Computed values

ordered AlSb$_{0.5}$P$_{0.5}$ [P$\bar{4}$m2] | PET-MAD-S 1.6 (machine-learned potential) | volume: 24.7 Å³/atom
rocksalt strontium monosulfide, +3.6% biaxial strain in the (110) plane | HSE06 hybrid DFT | theoretical band gap: 3.39 eV; vs measured: unstrained SrS (Fm-3m): band gap 4.1 eV
La$_{2}$NP [R$\bar{3}$m], -1.5% biaxial strain in the (0001) plane | PET-MAD-S 1.6 (machine-learned potential) | energy relative to the unstrained cell: 4.641 meV/atom | mean in-plane stress, positive in tension: -2.350 GPa
SnZrSe$_{4}$, nanosheet, -1.6% biaxial strain in its plane | DFT (PBEsol) | density of states within about 0.2 eV of the Fermi level: 0.199 states/eV per atom | energy relative to the unstrained cell: 5.106 meV/atom | mean in-plane stress, positive in tension: -1.240 N/m
Hg$_{2}$MgSeTe$_{2}$ [P3m1] | DFT (PBE) | density: 6.211 g/cm³ | mean distance to the nearest neighbour: 2.745 Å | lattice constant a: 4.595 Å | lattice constant c: 11.11 Å | mean distance from the Hg site to its 4 nearest neighbours: 2.827 Å
ordered Sc$_{0.75}$Ga$_{0.25}$N [C2/m] | DFT (PBEsol) | formation energy: -1.57 eV/atom
ordered InP$_{0.5}$Sb$_{0.5}$ [R3m], +2% biaxial strain in the (0001) plane | r2SCAN meta-GGA (remark: doubtful) | density of states within about 0.2 eV of the Fermi level: 0.035 states/eV per atom
NiPt$_{2}$Fe [P3m1] | DFT-LDA | density of states within about 0.2 eV of the Fermi level: 0.997 states/eV per atom | mean Fermi velocity: 3.500 10⁵ m/s | spin polarisation near the Fermi level: -36.90 % | largest spin moment on one atom: 2.718 μB
ReMnSr$_{2}$Sb$_{4}$ [I$\bar{4}$m2], on the lattice of Sr2MnReBi4 | DFT-LDA | density of states within about 0.2 eV of the Fermi level: 0.536 states/eV per atom | spin polarisation near the Fermi level: -26.21 % | largest spin moment on one atom: 3.023 μB
WO3 [Pm-3m] | DFT (PBE) (remark: doubtful) | mean electron effective mass: 0.25 m_e; vs measured: WO3 (P21/c): electron mass 0.9 m_e (298 K, approximate value)
Ba2ZrTiO6 [Amm2] | rigid-ion Morse (force field) | volume: 13.8 Å³/atom
C [R-3m], -3% biaxial strain in the (0001) plane, other dimensions held | HSE06 hybrid DFT | theoretical band gap: 0.00 eV; vs measured: unstrained C (diamond, Fd-3m): band gap 5.48 eV (0 K)
antimonic oxide [P2$_{1}$/c] | PET-OMAD-S (machine-learned potential) | volume: 11.6 Å³/atom; vs measured: Sb2O5 (C2/c): volume 11.37 Å³/atom (diffraction)
TiHfZrSr$_{3}$O$_{9}$ [Amm2], at 5 GPa | DFT-LDA | longest distance from Zr to its first shell of neighbours: 2.075 Å | change in volume: -2.564 %
SnGe$_{3}$HfSiN$_{8}$ [Pm], +1.5% uniaxial strain along [100] | DFT (PBE) (remark: doubtful) | hole mass (harmonic mean over directions): 1.593 m_e
Sn$_{2}$CuAu [P$\bar{3}$m1], -0.8% biaxial strain in the (10-10) plane | PET-MAD-S 1.6 (machine-learned potential) | energy relative to the unstrained cell: 0.926 meV/atom | mean in-plane stress, positive in tension: -0.903 GPa
NbTaK$_{2}$O$_{6}$ [Fm$\bar{3}$m] | r2SCAN meta-GGA (remark: doubtful) | hole mass (harmonic mean over directions): 1.477 m_e
W3Mo5N8 [Cm], -1% biaxial strain in the (001) plane | DFT (PBEsol) | density of states within about 0.4 eV of the Fermi level: 0.399 states/eV per atom | energy relative to the unstrained cell: 4.133 meV/atom | mean in-plane stress, positive in tension: -6.792 GPa
EuTl3Sb2As [P63/mmc] | PBE+U | largest spin moment on one atom: 6.760 μB
Mn2NiSi [I-4m2] | DFT (PBEsol) (remark: doubtful) | density of states within about 0.2 eV of the Fermi level: 0.793 states/eV per atom | mean Fermi velocity: 1.772 10⁵ m/s | spin polarisation near the Fermi level: 4.55 % | largest spin moment on one atom: 1.811 μB
AgCsO [Cmcm] | DFT (PBEsol) | volume: 29.2 Å³/atom; vs measured: AgCsO (I4/m): volume 27.01 Å³/atom (diffraction)
ordered Ga$_{0.75}$Al$_{0.25}$P [Amm2] | GW (G0W0@PBE) | theoretical smallest direct gap: 2.347 eV
Ta2CrC2 [R-3m], spins ferromagnetic | DFT (PBE) | net magnetic moment: 0.28 μB/atom
alpha-trigermanium tetranitride | DFT (PBEsol) | shear modulus (Hill average): 90.28 GPa | Young's modulus (Hill average): 230.9 GPa | elastic constant C11: 298.4 GPa | elastic constant C12: 118.0 GPa | elastic constant C13: 103.5 GPa; vs measured: Ge3N4 (Fd-3m): shear modulus 188 GPa (laser ultrasonics)
cesium triiodogermanate [P4/mbm] | DFT (PBE) | theoretical smallest direct gap: 0.638 eV; vs measured: CsGeI3 (R3m): band gap 1.6 eV
HfN [F-43m], -1.2% biaxial strain in the (001) plane | DFT (PBEsol) | theoretical band gap: 0.00 eV; vs measured: unstrained HfN (Fm-3m): band gap 0 eV (a metal, no gap)
SnPb$_{4}$Se$_{5}$ [I4/mmm], +1.6% biaxial strain in the (001) plane, other dimensions held | SevenNet-0 (machine-learned potential) | energy relative to the unstrained cell: 4.920 meV/atom | mean in-plane stress, positive in tension: 1.578 GPa
Fe4C [Pm-3m], no spin | DFT-LDA | theoretical band gap: 0.00 eV
BaCuTiO4 [I4mm], at 8 GPa | DFT-LDA (remark: doubtful) | density of states within about 0.2 eV of the Fermi level: 0.092 states/eV per atom
TaCuRbN$_{2}$ [P$\bar{4}$m2], on the lattice of RbCuVN2 | DFT (PBE) | density of states within about 0.2 eV of the Fermi level: 0.512 states/eV per atom
RuNiAl2 [P4/mmm], +0.8% biaxial strain in the (001) plane | DFT (PBEsol) | lowest optical phonon at the zone centre (negative if imaginary): 163.4 cm⁻¹
Al$_{2}$GaScN$_{4}$ [Cm] | AM05 | hole mass (harmonic mean over directions): 2.124 m_e